Calculated properties

formula & symmetry & functional & bulk modulus [GPa] & observed \\
\hline
Y$_2$SiS & I4$_1$/amd, no. 141 & HISS & 80 & - \\
ZnGa$_2$Se$_2$S$_2$ & P-42m, no. 111 & r2SCAN & 55 & - \\
zircon-type ScAsO4 & I41/amd & HSE06 & 160 & - \\
MnFe2Co2 & P-1 & MEAM (force field) & 191 & - \\
MgHf$_4$TiNi$_6$ & Imm2, no. 44 & MACE-MPA-0 (machine-learned potential) & 122 & - \\
KN$_3$ (potassium azide) & R-3m, no. 166 & PBEsol & 19 & KN3 (I4/mcm): bulk modulus 18.6 GPa (powder, X-ray equation of state) \\
ordered Mg$_{0.5}$Hg$_{1.5}$OS & C2, no. 5 & r2SCAN & 73 & - \\
Sc$_8$Ag$_3$AuHg$_2$Al$_2$ & Cm, no. 8 & PET-MAD-S 1.6 (machine-learned potential) & 82 & - \\